B3LYP gives fluorite TbO2 [Fm-3m] (4f electrons in the valence) a calculated band-gap energy of 2.45 eV. In experiments on it, the band gap is 2.0 eV (fluorite, powder, diffuse reflectance). evGW0 gives B2 caesium chloride (based on the r²SCAN-rVV10 crystal structure) a calculated band-gap energy of 8.74 eV. Measurements on CsCl (Pm-3m) find a band gap of 8.3 eV. revTPSS gives diopside (calcium magnesium disilicate) a calculated band-gap energy of 5.21 eV. G0W0 from r2SCAN predicts that Na2In2SiS6 [Cc] (structure relaxed at the r²SCAN level) has a calculated band-gap energy of 4.20 eV. As measured, it has a band gap of 3.27 eV (monoclinic).